NbSb2O6 [Pbca], cell parameters taken from NbBi2O6 by PBEsol → density of states within about 0.4 eV of the Fermi energy 0.301 states/eV per atom
InLiS [C2/m] by PBE → density of states within about 0.4 eV of the Fermi energy 0.141 states/eV per atom
W2MoReS8 [P3m1] by rVV10 → density of states within about 0.4 eV of the Fermi energy 0.314 states/eV per atom
Pb2Si6C7Ge [P3m1], -3.6% biaxial strain in the (0001) plane by GFN1-xTB (tight binding) → density of states within about 0.4 eV of the Fermi energy 0.206 states/eV per atom, E_strain 40.14 meV atom⁻¹, average in-plane stress (σ_xx + σ_yy)/2 (tensile > 0) -13.44 GPa
Ti5SnC6 [C2/m] by r2SCAN → density of states within about 0.4 eV of the Fermi energy 0.177 states/eV per atom
ZrTi6N7 [R-3m], at 20 GPa by PBE → density of states within about 0.4 eV of the Fermi energy 0.384 states/eV per atom
HfTi2W3N6 [P3m1], ε_biax = -2% in the (0001) plane by PBE → density of states within about 0.4 eV of the Fermi energy 0.353 states/eV per atom
Hf3Co2Si3 [Cmcm], ε_biax = +2% in the (001) plane by LDA → density of states within about 0.4 eV of the Fermi energy 0.729 states/eV per atom
K2AgF4 [C2/m] by LDA (remark: doubtful) → density of states within about 0.4 eV of the Fermi energy 0.429 states/eV per atom
Ta2NbCo9 [P-3m1], +3% uniaxial strain along [11-20] by TPSS → density of states within about 0.4 eV of the Fermi energy 0.982 states/eV per atom
WGeSi [C2/m], (010)-plane biaxial strain: +2.4%, cell clamped out of plane by PBEsol → density of states within about 0.4 eV of the Fermi energy 0.234 states/eV per atom, E_strain 24.86 meV atom⁻¹, average in-plane stress (σ_xx + σ_yy)/2 (tensile > 0) 10.98 GPa
MnCo [R-3m], -1% [11-20] uniaxial strain by PBE → density of states within about 0.4 eV of the Fermi energy 1.619 states/eV per atom, spin polarisation of the electronic states near the Fermi level 4.20 %, largest on-site spin moment 0.522 μB, E_strain 1.306 meV atom⁻¹, uniaxial tensile stress (negative in compression) -3.801 GPa
Ti8Al4CN3 [P-3m1], -2% biaxial strain in the (0001) plane by LAK → density of states within about 0.4 eV of the Fermi energy 0.405 states/eV per atom
CoNi3Si8 [P4/mmm] by rev-vdW-DF2 → density of states within about 0.4 eV of the Fermi energy 0.185 states/eV per atom
klockmannite CuSe by PBE → density of states within about 0.4 eV of the Fermi energy 0.381 states/eV per atom
In2PI [P3m1] by r2SCAN+D3(BJ) → density of states within about 0.4 eV of the Fermi energy 0.168 states/eV per atom
VMo2N3 [P6_3/mmc] by r2SCAN → density of states within about 0.4 eV of the Fermi energy 0.454 states/eV per atom
Ta2W2Se5Te3 [P3m1], ε_biax = -0.75% in the (0001) plane by PBE+D3(BJ) (remark: doubtful: the average over energy may be far from the value at the Fermi level itself, and can even change the other way) → density of states within about 0.4 eV of the Fermi energy 0.444 states/eV per atom
Ti4S7Te [Pm], ε_biax = -2% in the (001) plane by PBE+D3(BJ) → density of states within about 0.4 eV of the Fermi energy 0.430 states/eV per atom, E_strain 8.645 meV atom⁻¹, average in-plane stress (σ_xx + σ_yy)/2 (tensile > 0) -3.469 GPa
C14 Laves phase TiFe2 by WC → density of states within about 0.4 eV of the Fermi energy 1.260 states/eV per atom, spin polarisation of the electronic states near the Fermi level -9.02 %, largest on-site spin moment 0.766 μB [measured: ordered moment = 1.4 μB (for Fe, the largest, on the 6h site, at 4 K)]
MoTiCN [Pm], cell parameters taken from CrTiCN by LAK → density of states within about 0.4 eV of the Fermi energy 0.266 states/eV per atom
W2Ta2SSe7 [P3m1] by PBE+D3(BJ) → density of states within about 0.4 eV of the Fermi energy 0.357 states/eV per atom
HfTa2Nb2C5 [P1], P1 atomic arrangement by r2SCAN+SOC → density of states within about 0.4 eV of the Fermi energy 0.295 states/eV per atom
PtNi3Ge4 [Pmc21], +3% uniaxial strain along [100] by LDA → density of states within about 0.4 eV of the Fermi energy 0.302 states/eV per atom, uniaxial tensile stress (negative in compression) 3.364 GPa